First-principles data

NaLiPo (No. 129) | r2SCAN+rVV10 | VB1–VB2 splitting 0.00 eV
Ca2FeN2 (Pnma) | r²SCAN | volume per atom 15.9 A^3/atom
C₉H₇N₃OS (No. 2) | HSE | calculated E_g (direct) 3.10 eV | calculated SOC-corrected band gap 3.05 eV
Rh₄PdB₂ (No. 46) | r²SCAN | Rh–B nearest-neighbor distance 2.06 Å | Pd–B nearest-neighbor distance 2.21 Å
C₂H₆ClN₃OS (No. 14) | r2SCAN+rVV10 | carbon 2p occupation number per atom 2.4 | barycentre of the filled part of the C 2p band referenced to the valence band edge E_v -5.85 eV | hydrogen 1s occupation number per atom 0.5 | barycentre of the filled part of the H 1s band referenced to the valence band edge E_v -7.58 eV | oxygen 2p occupation number per atom 5.0 | barycentre of the filled part of the O 2p band referenced to the valence band edge E_v -3.95 eV
Ca₂CoNi₂ (No. 71) | r²SCAN | largest local spin moment inside an integration sphere 1.85 μ_B
Mg₂H₃F (No. 63) | r2SCAN shifted to the HSE06 gap | absorption threshold for vertical transitions at α = 1 μm⁻¹ 6.11 eV | calculated absorption threshold measured from the band-gap energy 0.75 eV | absorption threshold for vertical transitions at α = 10 μm⁻¹ 6.70 eV | optical absorption coefficient for vertical transitions at a wavelength of 589 nm 0.00 per μm | theoretical maximum power conversion efficiency of a 0.5 μm thick solar cell from direct absorption 0.0 %
BaV₂O₆ (No. 14) | r²SCAN | hydrostatic pressure coefficient of the energy gap 21.6 meV/GPa | calculated dE_g/d ln V -1.37 eV | calculated dE_g^dir/d ln V -1.37 eV | hydrostatic bulk modulus 63.3 GPa; vs experiment: BaV2O6 (C222): bulk modulus = 50 GPa (powder X-ray diffraction in a diamond anvil cell below 4 GPa)